Computed values

Task: estimate the GGA-PBEsol result for Zn2Ge [Fm-3m, cubic].
Answer: density of electronic states g(E) within roughly 0.4 eV on either side of the Fermi level 0.244 states/eV per atom and frequency of the highest optical mode at Γ in the computed cell 201.8 cm-1

Task: estimate the LDA result for ScZrRuPt [I-4m2, tetragonal].
Answer: density of electronic states g(E) within roughly 0.4 eV on either side of the Fermi level 0.709 states/eV per atom

Task: estimate the HSE06+D3(BJ) result for TiVS4 [P2/m].
Answer: density of electronic states g(E) within roughly 0.4 eV on either side of the Fermi level 0.110 states/eV per atom, spin polarization near the Fermi level 54.56 % and highest spin moment of any atom 1.059 μ_B

Task: estimate the GFN1-xTB (tight binding) result for Si5C [Cm, monoclinic].
Answer: density of electronic states g(E) within roughly 0.4 eV on either side of the Fermi level 0.088 states/eV per atom

Task: estimate the LDA result for BaCu2In [Pmma, orthorhombic].
Answer: density of electronic states g(E) within roughly 0.4 eV on either side of the Fermi level 0.586 states/eV per atom

Q: What does GGA-PBEsol give for Ca2Fe3CoSi2P2 [C2, monoclinic]?
A: The density of electronic states g(E) within roughly 0.4 eV on either side of the Fermi level is 0.640 states/eV per atom, the Voigt–Reuss–Hill shear modulus is 93.73 GPa, the modulus of elasticity (Hill average) is 224.6 GPa, the frequency of the highest optical mode at Γ in the computed cell is 424.5 cm-1, the formation energy referenced to the I4mm phases of CaCo2SiP and CaFe2SiP is -13.26 meV atom⁻¹ and the Hill-averaged Poisson ratio is 0.198.

Task: estimate the LDA result for ordered Hf0.5Zr0.5VSn [Cmcm, orthorhombic].
Answer: density of electronic states g(E) within roughly 0.4 eV on either side of the Fermi level 0.749 states/eV per atom

Task: estimate the PBEsol+SOC result for Ba10CaLa [I4/mmm, tetragonal].
Answer: density of electronic states g(E) within roughly 0.4 eV on either side of the Fermi level 1.493 states/eV per atom

Task: estimate the HSE result for Ni4In5Sn3 [P-43m] (remark: doubtful: the k-mesh, or the interpolation on it, may be too coarse).
Answer: density of electronic states g(E) within roughly 0.4 eV on either side of the Fermi level 0.361 states/eV per atom

Task: estimate the r²SCAN result for LuWO4 [P2/c, monoclinic] (+2.4% biaxial strain in (010), no Poisson relaxation).
Answer: density of electronic states g(E) within roughly 0.4 eV on either side of the Fermi level 0.409 states/eV per atom, strain energy per atom 17.11 meV atom⁻¹ and direction-averaged in-plane stress σ_ip (positive for tension) 9.085 GPa

Q: What does r²SCAN give for Ti6AgIn [Pm-3]?
A: The density of electronic states g(E) within roughly 0.4 eV on either side of the Fermi level is 1.117 states/eV per atom and the frequency of the highest optical mode at Γ in the computed cell is 319.6 cm-1.

Q: What does r²SCAN give for perovskite Ti3AlC?
A: The density of electronic states g(E) within roughly 0.4 eV on either side of the Fermi level is 0.652 states/eV per atom, the Voigt–Reuss–Hill shear modulus is 107.5 GPa, the modulus of elasticity (Hill average) is 263.9 GPa, the c11 is 336.1 GPa, the c12 is 74.59 GPa and the c44 is 94.24 GPa.
As measured, it has a shear modulus of 83.4 GPa (powder) and a Young's modulus of 208.9 GPa (powder).

Q: What does GAM give for La2NiRhGe6 [Amm2]?
A: The density of electronic states g(E) within roughly 0.4 eV on either side of the Fermi level is 0.393 states/eV per atom.

Q: What does r²SCAN give for ordered Mn2FeSi2.5Ge0.5 [Imm2, orthorhombic]?
A: The density of electronic states g(E) within roughly 0.4 eV on either side of the Fermi level is 0.345 states/eV per atom, the spin polarization near the Fermi level is -31.86 %, the frequency of the highest optical mode at Γ in the computed cell is 433.2 cm-1, the highest spin moment of any atom is 2.202 μ_B and the formation energy referenced to the Cmmm phases of Mn2FeGe3 and Mn2FeSi3 is 12.23 meV atom⁻¹.

Task: estimate the LDA result for ordered Ca3Mg0.5Cd1.5In [I4mm, tetragonal] (in the Ca6MgCd3Al2 lattice).
Answer: density of electronic states g(E) within roughly 0.4 eV on either side of the Fermi level 0.597 states/eV per atom

Q: What does LDA give for ordered CGe3.5Si1.5 [P3m1, trigonal]?
A: The density of electronic states g(E) within roughly 0.4 eV on either side of the Fermi level is 0.155 states/eV per atom.